crystal  space group  case  measured  functional  remark  result
SrPbTi2O6  I-42m  -1% biaxial strain in the (001) plane  -  PBEsol  -  volume 11.8 Å³/atom
HZO  Pc, #7  -  -  GW (G0W0 from PBEsol)  -  calculated band gap 5.63 eV
TaNbP2  P3m1, #156  -  -  PBEsol  doubtful: it includes the strain energy of another functional's geometry  formation energy -0.14 eV/atom
Zr2CN  P4/mmm  -  -  LDA  -  elastic Debye temperature 743.2 K
TiVCN  P3m1, #156  -  -  PBEsol  -  volume 9.3 Å³/atom
AgCu2Sn  F-43m, #216  -  -  PBEsol  without LO-TO splitting  highest zone-center phonon 165 cm-1
WMoO6  -  nanosheet, uniaxial ε = +1% along the shortest lattice translation  -  rev-vdW-DF2  doubtful  electron affinity 7.31 eV
Sr2HfMnO6  P4/mmm, #123  using the Sr2HfTiO6 cell parameters  -  PBE  -  mean distance to the nearest neighbour 2.133 Å; mean distance from the Mn site to its 6 nearest neighbours 1.985 Å
palladium ditelluride  Pa-3, #205  under 1 GPa pressure  PdTe2 (P-3m1) at ambient pressure: band gap 0 eV (a metal, no gap)  HSEsol  -  calculated band gap 0.00 eV
paraelectric lithium niobate  -  -  LiNbO3 (rhombohedral, R3c): formation enthalpy -1342 kJ/mol (powder, 298 K, oxide melt solution calorimetry with thermochemical cycle)  LDA  -  formation energy -2.93 eV/atom
lanthanum scandate  P3m1, #156  using the LaLuO3 cell parameters  unstrained LaScO3 (Pnma): band gap 6.0 eV (onset of optical conductivity)  HSEsol  -  calculated band gap 4.95 eV
Fe4Ni  R-3m, #166  under 6 GPa pressure  Fe0.8Ni0.2 (alloy) at ambient pressure: saturation moment per atom 2.22 μB  PBEsol  -  magnetic moment 1.05 μB/atom